Computed values

Crystal; Symmetry; System; Method; Cell volume per atom [A^3/atom]; measured
MgScNS; P4/mmm, tetragonal; -; PBEsol; 14.1; -
Ga₄Al₄NAs₇; R3m, rhombohedral; -; PBE0; 21.4; -
Bi₃SbSe₄Te₂; Cm, monoclinic; -; HSE06+D3(BJ); 28.4; -
WMo; Cmme; -; r²SCAN; 15.8; -
NbRu₃Co₂; P6̄m2, hexagonal; -; AM05; 13.0; -
CdCu₄; I4/m, tetragonal; -; AM05; 13.0; -
Cd₃SSe₂; Imm2, orthorhombic; -; r2SCAN+SOC; 27.6; -
Ba3Lu2O7; I4/mmm; -; HSE06; 16.9; -
CoC₂N₂S₂; P1̄, triclinic; -; rVV10; 15.4; CoC2N2S2 (C2/m): volume 16.55 Å³/atom (2 K, diffraction)
Sr₂HfPtO₆; C2/m, monoclinic; -1.5% biaxial strain in the (001) plane; SevenNet-l3i5 (machine-learned potential); 13.1; -
Li₂CdBr₄; P4̄2m, tetragonal; -; MACE-MPA-0 (machine-learned potential); 31.1; -
SrMgCu₂Hg₂; P3̄m1, trigonal; -; r2SCAN-L; 22.0; -
zincblende beryllium sulfide; F4̄3m, cubic; -; PBEsol+D3(BJ); 13.9; -
Ca₂RhCuGa; Imm2, orthorhombic; -; OFR2; 20.1; -
PtNi; R3̄m, rhombohedral; -; EAM (force field); 12.7; -
InBi; P63mc; -; PBEsol+D3(BJ); 36.3; InBi (P4/nmm): volume 29.88 Å³/atom (diffraction)